Simulation summary

[DFT-LDA] YHBrI in P63mc: volume = 22.6 Å3/atom
[r²SCAN] Ga₂Al₂N₃As in Cmm2: volume = 13.4 Å3/atom
[GGA-PBEsol] Pd₄AuAl in P1̄: volume = 14.8 Å3/atom
[PET-MAD-S 1.6 (machine-learned potential)] Rh2CuPb in Fm-3m: volume = 15.3 Å3/atom
[GGA-PBEsol] BaYCuSe₃ in Cmcm, (001) biaxial strain, ε = -2%: volume = 24.0 Å3/atom
[PET-MAD-S 1.6+D3(BJ) (machine-learned potential)] InAl3Sb2As2 in Cm, +1.6% biaxial strain in the (010) plane: volume = 27.5 Å3/atom
[HSE] TaTiPd4Zn2 in Cmmm: volume = 15.0 Å3/atom
[DFT-LDA] Cd₂HgS₂Se in Cm: volume = 25.5 Å3/atom
[r²SCAN] TiTa₃Si₂ in Fmm2: volume = 15.8 Å3/atom
[MACE-MPA-0 (machine-learned potential)] Ru₄GeSi in P4/mmm: volume = 15.8 Å3/atom
[MACE-MPA-0 (machine-learned potential)] VAu₄ in I4/mmm, (001) biaxial strain, ε = +3%: volume = 17.4 Å3/atom
[PET-OMat-S (machine-learned potential)] BaSrGaGe in Amm2: volume = 33.1 Å3/atom
[GGA-PBEsol] InGa₄AlN₆ in P3m1: volume = 11.9 Å3/atom
[DFT-LDA] Hg₂Zn₂Se₃Te in Pm: volume = 26.2 Å3/atom
[r2SCAN+rVV10] LaPtBiO₆ in P312: volume = 14.5 Å3/atom
[DFT-LDA] Al2GaB2P5 in Cm, +1.5% uniaxial strain along [010]: volume = 16.2 Å3/atom
[r²SCAN] Sc₂HfInC in P4/mmm: volume = 18.5 Å3/atom
[r²SCAN] Ti₂TaBi in P4/mmm: volume = 18.8 Å3/atom
[r²SCAN] Ga₃NAs₂ in I4̄m2, (001) biaxial strain, ε = +1.5%: volume = 18.7 Å3/atom
[SevenNet-0 (machine-learned potential)] Tl₂Se in P3̄m1 (remark: doubtful: it relaxed to a cell whose proportions differ from the given one's by over 8%): volume = 37.1 Å3/atom
[GGA-PBEsol] V₂TiMoSi₄ in Pmm2: volume = 13.7 Å3/atom
[r²SCAN] SrCO₃ in R3m, uniaxial [11̄00] strain of +2%: volume = 12.9 Å3/atom; vs experimental value: unstrained SrCO3 (Pnma): volume 12.76 Å³/atom (diffraction)
[r²SCAN] RhIn₂ in Cmc2₁, uniaxial [001] strain of -3%: volume = 22.0 Å3/atom
[r2SCAN+rVV10] HfMoS₃Te in P3m1: volume = 22.1 Å3/atom